SnSi5 (P3m1, #156) by r2SCAN meta-GGA -> volume per atom 22 Å3/atom
YBaCuFeO5 (P4mm), +2% uniaxial strain along [001] by HSE06 hybrid DFT (remark: not the ground state) -> volume per atom 13 Å3/atom
ordered Mg0.2Zn0.8Se0.2Te0.8 (Imm2, #44) by DFT-LDA -> volume per atom 27 Å3/atom
MgHg3S2Te2 (Amm2) by PET-OMAD-S (machine-learned potential) -> volume per atom 29 Å3/atom
zinc-blende aluminum phosphide (F-43m, #216), (111) biaxial strain, ε = -0.8% by DFT (PBEsol) -> volume per atom 20 Å3/atom
ScTiPd4Al2 (P4/mmm, #123) by r2SCAN+rVV10 -> volume per atom 15 Å3/atom
CaCuAgSi2 (I-4m2, #119) by DFT (PBEsol) -> volume per atom 17 Å3/atom
Ti2PdN (R-3m, #166) by DFT-LDA -> volume per atom 12 Å3/atom
MgZr3 (I4/mmm, #139), (001) biaxial strain, ε = +0.75% by PET-MAD-S 1.6 (machine-learned potential) -> volume per atom 23 Å3/atom
Ti2NiAu (P4mm), -2.4% biaxial strain in the (100) plane by HSE06 hybrid DFT -> volume per atom 15 Å3/atom
TlLiMg3O4 (Cm, #8) by DFT (PBEsol) -> volume per atom 13 Å3/atom
LuAuO (P4/nmm, #129) by DFT (PBEsol) -> volume per atom 16 Å3/atom
LuMgNO (P4/mmm, #123) by rSCAN -> volume per atom 12 Å3/atom
ZrRuAuZn (I-4m2, #119) by DFT (PBEsol) -> volume per atom 16 Å3/atom
ordered CdS0.25Se0.5Te0.25 (P-4m2, #115), under 4 GPa pressure by WC -> volume per atom 27 Å3/atom
Hf2ZnN (P63/mmc, #194) by PET-OMat-S (machine-learned potential) -> volume per atom 16 Å3/atom
CsNaTe (P-6m2) by DFT (PBEsol) -> volume per atom 41 Å3/atom
FeCo4Mn (P6/mmm, #191) by DFT (PBEsol) (remark: doubtful) -> volume per atom 11 Å3/atom
ordered Mg0.5Zn0.5GeAs2 (Pc, #7) by PET-OMat-S (machine-learned potential) -> volume per atom 25 Å3/atom
Co2InGe2 (P-3m1, #164) by DFT-LDA -> volume per atom 15 Å3/atom
HfTaN (Pmn21, #31) by DFT (PBEsol) -> volume per atom 14 Å3/atom
Ta4SiC (P2/m) by DFT (PBEsol) -> volume per atom 16 Å3/atom
KTlSeS (Ima2, #46) by optB88-vdW -> volume per atom 28 Å3/atom
V2Co (I4/mcm) by r2SCAN-L -> volume per atom 13 Å3/atom
LiMgAs (F-43m, #216) by SCAN -> volume per atom 19 Å3/atom
ordered Al1.5Ga0.5O3 (Pc, #7), uniaxial strain ∥ [010]: +1% by r2SCAN meta-GGA -> volume per atom 9 Å3/atom
HgScAu2Si2 (P-6m2, #187) by DFT (PBEsol) -> volume per atom 18 Å3/atom
ZrCuPdAl (F-43m, #216) by PET-MAD-S 1.6 (machine-learned potential) -> volume per atom 16 Å3/atom
BaCN2 (C2/m) by DFT (PBEsol) -> volume per atom 20 Å3/atom
B2PSb (R3m, #160) by DFT (PBEsol) -> volume per atom 15 Å3/atom
CaRhNiSi2 (I-4m2, #119), uniaxial strain ∥ [110]: +1.2% by SevenNet-l3i5 (machine-learned potential) -> volume per atom 16 Å3/atom
wurtzite gallium nitride, (10-10) biaxial strain, ε = -1% by TM (remark: doubtful: the cell isn't fully relaxed) -> volume per atom 11 Å3/atom; vs measured: unstrained GaN (P63mc): volume 11.52 Å³/atom (diffraction)